Calculated properties

According to DFT-PBEsol, In$_3$Pd$_2$Ni (P$\bar{3}$m1, trigonal) (keeping the Pd$_2$PtIn$_3$ lattice) has a lowest optical phonon at the zone centre (negative if imaginary) of 44.63 cm⁻¹.

According to PET-OMat-S (machine-learned potential), YPtAuAg (I-4m2) (+1% uniaxial strain along [001]) has a lowest optical phonon at the zone centre (negative if imaginary) of 87.92 cm⁻¹.

According to DFT-r2SCAN, Al$_2$Ga$_3$N$_4$P (R3m, rhombohedral) has a lowest optical phonon at the zone centre (negative if imaginary) of 72.38 cm⁻¹.

According to DFT-PBEsol, PdCuAsO (P4/nmm) has a lowest optical phonon at the zone centre (negative if imaginary) of 29.13 cm⁻¹.

At the DFT-PBEsol level, Al$_2$Se$_5$ (I4/m, tetragonal) ((001) in-plane biaxial strain of +0.5%) shows a lowest optical phonon at the zone centre (negative if imaginary) of 99.14 cm⁻¹, a mean electronic relative permittivity of 10.09, a long-wavelength refractive index (mean over directions) of 3.176 and a birefringence (extraordinary less ordinary index) of -0.790.

At the PET-OMat-S (machine-learned potential) level, Pt$_8$Re (I4/mmm, tetragonal) shows a lowest optical phonon at the zone centre (negative if imaginary) of 82.98 cm⁻¹.

According to PET-OMAD-S+D3(BJ) (machine-learned potential), beta-mercury(II) sulfide ((001) in-plane biaxial strain of +2%) has a lowest optical phonon at the zone centre (negative if imaginary) of 168.0 cm⁻¹.

According to DFT-PBEsol, Co$_6$Ti$_4$ScLu (I4/mmm, tetragonal) (pressure: 2.5 GPa) has a lowest optical phonon at the zone centre (negative if imaginary) of 82.90 cm⁻¹.

According to DFT-r2SCAN, Ruddlesden–Popper Ti$_2$Sr$_3$O$_7$ (I4/mmm, tetragonal) ((001) in-plane biaxial strain of +1.6%) has a lowest optical phonon at the zone centre (negative if imaginary) of -104.6 cm⁻¹, a mean electronic relative permittivity of 4.889, a long-wavelength refractive index (mean over directions) of 2.211 and a birefringence (extraordinary less ordinary index) of -0.029. Experimentally, unstrained Ti2Sr3O7 (I4/mmm) has an electronic permittivity of 4.7 (powder, infrared reflectivity fit).

According to DFT-r2SCAN, SrCs$_2$F$_4$ (I4/mmm, tetragonal) (pressure: 4 GPa) has a lowest optical phonon at the zone centre (negative if imaginary) of 44.49 cm⁻¹.

According to PET-MAD-S 1.6 (machine-learned potential), ordered Sr$_{0.5}$Ca$_{1.5}$Ag$_3$Ge (R3m, rhombohedral) has a lowest optical phonon at the zone centre (negative if imaginary) of 47.95 cm⁻¹.

At the DFT-r2SCAN level, Al$_2$GaAsSb$_2$ (P3m1, trigonal) shows a lowest optical phonon at the zone centre (negative if imaginary) of 33.40 cm⁻¹, a mean lattice thermal conductivity at 300 K of 21.54 W/(m K), a lattice thermal conductivity across the c axis at 300 K of 25.20 W/(m K) and a mean lattice thermal conductivity at 300 K with a single isotope of each element of 21.91 W/(m K).

At the DFT-PBEsol level, ordered In$_{0.25}$Al$_{0.75}$P$_{0.5}$Sb$_{0.5}$ (Cm, monoclinic) shows a lowest optical phonon at the zone centre (negative if imaginary) of 49.00 cm⁻¹.

According to DFT-PBEsol, AlZnSbTe (R3m, rhombohedral) has a lowest optical phonon at the zone centre (negative if imaginary) of 43.48 cm⁻¹.

According to DFT-PBEsol, AlGa$_2$B$_3$N$_2$Sb$_4$ (Cm, monoclinic) (keeping the Ga$_2$AlB$_3$N$_2$As$_4$ lattice) has a lowest optical phonon at the zone centre (negative if imaginary) of -45.80 cm⁻¹.

According to DFT-PBEsol, AlZn$_2$CuTe$_4$ (I$\bar{4}$2m, tetragonal) has a lowest optical phonon at the zone centre (negative if imaginary) of 55.76 cm⁻¹.

At the DFT-PBEsol level, CdH4O2Br2 (C2/m) shows a lowest optical phonon at the zone centre (negative if imaginary) of -86.35 cm⁻¹, a mean electronic relative permittivity of 2.930 and a long-wavelength refractive index (mean over directions) of 1.712.

According to PBEsol+D3(BJ), AgCsS (P6$_3$/mmc, hexagonal) has a lowest optical phonon at the zone centre (negative if imaginary) of 55.12 cm⁻¹.

According to PET-MAD-S 1.6 (machine-learned potential), Al$_3$Ti$_4$ (P6/mmm, hexagonal) has a lowest optical phonon at the zone centre (negative if imaginary) of 154.7 cm⁻¹.

According to DFT-r2SCAN, LaPbO2Br (I4mm) (+1% biaxial strain in the (001) plane) has a lowest optical phonon at the zone centre (negative if imaginary) of 61.52 cm⁻¹, a mean electronic relative permittivity of 4.529, a long-wavelength refractive index (mean over directions) of 2.128 and a birefringence (extraordinary less ordinary index) of -0.117.

According to DFT-r2SCAN, ordered Mg$_{0.4}$Cd$_{0.6}$S (R$\bar{3}$m, rhombohedral) ((10$\bar{1}$0) in-plane biaxial strain of -2%) has a lowest optical phonon at the zone centre (negative if imaginary) of 55.24 cm⁻¹, a mean electronic relative permittivity of 6.425 and a long-wavelength refractive index (mean over directions) of 2.535.

According to DFT-r2SCAN, lanthanum yttriate (R$\bar{3}$, rhombohedral) has a lowest optical phonon at the zone centre (negative if imaginary) of 122.4 cm⁻¹, a mean lattice thermal conductivity at 300 K of 5.969 W/(m K), a lattice thermal conductivity across the c axis at 300 K of 6.287 W/(m K), a lattice thermal conductivity along the c axis at 300 K of 5.334 W/(m K) and a mean lattice thermal conductivity at 300 K with a single isotope of each element of 5.970 W/(m K).

At the DFT-PBEsol level, rhombohedral KNbO3 (R3m) (+1.5% shear strain between [11-20] and [1-100]) shows a lowest optical phonon at the zone centre (negative if imaginary) of 171.2 cm⁻¹, a mean electronic relative permittivity of 5.523 and a long-wavelength refractive index (mean over directions) of 2.350. In experiments on unstrained KNbO3 (Amm2), the electronic permittivity is 4.69 and the refractive index is 2.21 (single crystal).

According to DFT-r2SCAN, Sr2CuZnO4 (P4/mmm) (+1% biaxial strain in the (001) plane) has a lowest optical phonon at the zone centre (negative if imaginary) of 54.48 cm⁻¹.

According to DFT-PBEsol, GaAg$_3$ (Pm$\bar{3}$m, cubic) ((111) in-plane biaxial strain of -1.6%) has a lowest optical phonon at the zone centre (negative if imaginary) of 89.12 cm⁻¹.

At the rVV10 level, zinc aluminum sulfide (R$\bar{3}$m, rhombohedral) shows a lowest optical phonon at the zone centre (negative if imaginary) of 53.42 cm⁻¹.

At the MACE-MPA-0 (machine-learned potential) level, CAS2 (P$\bar{3}$, trigonal) shows a lowest optical phonon at the zone centre (negative if imaginary) of 114.2 cm⁻¹.

According to DFT-r2SCAN, ordered Hg$_{0.75}$Zn$_{0.25}$Se (R3m, rhombohedral) ((11$\bar{2}$0) in-plane biaxial strain of +1%) has a lowest optical phonon at the zone centre (negative if imaginary) of 18.37 cm⁻¹.

According to DFT-HSE06, ordered Sc$_{0.5}$In$_{0.25}$Al$_{0.25}$N (P4mm, tetragonal) has a lowest optical phonon at the zone centre (negative if imaginary) of -148.2 cm⁻¹.

At the PBEsol+SOC level, Ce$_2$N$_2$Se (P$\bar{3}$m1, trigonal) shows a lowest optical phonon at the zone centre (negative if imaginary) of 121.1 cm⁻¹.

At the DFT-PBEsol level, In$_2$Pd$_3$ (I4/mmm, tetragonal) (keeping the Pd$_3$Al$_2$ lattice) shows a lowest optical phonon at the zone centre (negative if imaginary) of 130.4 cm⁻¹.

According to DFT-PBEsol, W$_3$Ti (Immm, orthorhombic) (keeping the TiCr$_3$ lattice) has a lowest optical phonon at the zone centre (negative if imaginary) of 189.8 cm⁻¹.